Simulation summary

crystal, symmetry, system, theory, remark, result, experimental value
Ag2BiCa4S8Sb, "C2/m, #12", -, DFT (r2SCAN), doubtful: the cell and its end members may not have kept one structure, mixing enthalpy with respect to P2/m Ca2AgBiS4 and P2/m Ca2AgSbS4 0.641 meV atom⁻¹, -
CNNbZr, "P3m1, #156", -, DFT-LDA, doubtful: it includes the strain energy of another functional's geometry, formation energy per atom -1.29 eV per atom, -
AlF5V, "Immm, #71", "(001)-oriented surface, film thickness 3.8 Å", DFT (r2SCAN), -, surface energy σ 1.22 J/m², -
rhombohedral perovskite AlLaO3, -, "cadmium on the lanthanum site, 1 of 8 replaced", HLE17, -, calculated maximum gap around the Fermi energy 2.869 eV; calculated E_LUMO − E_HOMO 0.000 eV, "undoped AlLaO3 (R-3c): band gap = 5.6 eV (single crystal, optical measurement)"
NiPt5, -, "film, in (010) orientation,, ~12 Å thick, outermost Pt replaced by Cu", DFT (PBEsol), doubtful, N(E) within ~0.2 eV of EF 1.264 states/eV per atom, -
Fe2P4Sr, "I4/mmm, #139", "neutral vacant strontium site, supercell size: 28 atoms, reference: pure elements", hybrid DFT (HSE06), doubtful: it includes the strain energy of another functional's geometry, formation energy 3.62 eV, -
AsGa2Ni9, "P4/mmm, #123", -, DFT (r2SCAN), -, N(E) within ~0.4 eV of EF 0.630 states/eV per atom; electron spin polarization in an energy window around EF -31.23 %; maximum site-projected spin moment 0.342 μ_B, -
AuS2ScSeSn, "Cmcm, #63", -, DFT (PBEsol), -, mean atomic volume 22.4 Å3/atom, -
Heusler TiPd2Al, Fm-3m, "Sc substituting for Ti, 1 in 8", DFT (PBEsol), -, N(E) within ~0.4 eV of EF 0.709 states/eV per atom, -
Al8CoNi4Rh, "P2/m, #10", -, PET-OMat-S (machine-learned potential), -, bulk modulus 137 GPa, -
GeLa3Pt3, "P-1, #2", "zinc on the germanium site, 1 of 4 replaced", optB88-vdW, doubtful: it includes the strain energy of another functional's geometry, substitution energy E_sub 0.26 eV, -
MoNb2W8, "C2/m, #12", "(100)-oriented surface, film thickness 15.6 Å", MGGAC, -, electron work function 3.90 eV, -